Simulation summary

tetragonal BeZn₃Te₄ in No. 121 | HSE06 hybrid DFT | calculated band gap 2.7 eV
Mn in R-3m, at 10 GPa | rev-vdW-DF2 | volume 10 Å³/atom [measured: Mn (I-43m) at ambient pressure: volume 12.20 Å³/atom (diffraction)]
tetragonal SrHfO3 in I4/mcm | DFT (PBEsol) (remark: doubtful: two programs disagree under PBEsol) | static dielectric constant 40 [measured: SrHfO3 (Pnma): static permittivity 19 (approximate value)]
hexagonal VFeSb in No. 194, uniaxially strained by -3% along [1-100] | MS-PBEl (remark: doubtful) | spin polarisation near the Fermi level 16.95 % | largest spin moment on one atom 1.097 μB
monoclinic Pt₂Ge₂TeS in No. 4 | r2SCAN+SOC | volume 19 Å³/atom
monoclinic SnTiTe₄ in No. 10 | HSE06+D3(BJ) | density of states within about 0.4 eV of the Fermi level 0.347 states/eV per atom
defect zincblende Si₃P₄, (110) plane strained biaxially by -1.5% | vdW-DF | volume 19 Å³/atom
SrPdAuSiGe in C2 | r2SCAN meta-GGA | density of states within about 0.4 eV of the Fermi level 0.419 states/eV per atom | highest zone-centre vibration of the computed cell 297.4 cm⁻¹ | energy of mixing from SrPdAuSi2 and SrPdAuGe2 in the I-4m2 structure -1.631 meV/atom
tetragonal thorium nitride bromide in No. 129 | HSE06 hybrid DFT (remark: doubtful: it relaxed to a cell whose proportions differ from the given one's by over 8%) | calculated band gap 3.9 eV
rhombohedral InAl₄P₅ in No. 160, +1% equibiaxial strain in (0001), other strain components zero | r2SCAN meta-GGA | mean distance to the nearest neighbour 2.390 Å | shortest distance from In to its first shell of neighbours 2.494 Å | longest distance from In to its first shell of neighbours 2.562 Å
monoclinic Co₄Ni₂Pt₃ in No. 12 | r2SCAN+rVV10 | volume 12 Å³/atom
tetragonal LaCdZnAl₂ in No. 119 | BLYP | formation energy -0.4 eV/atom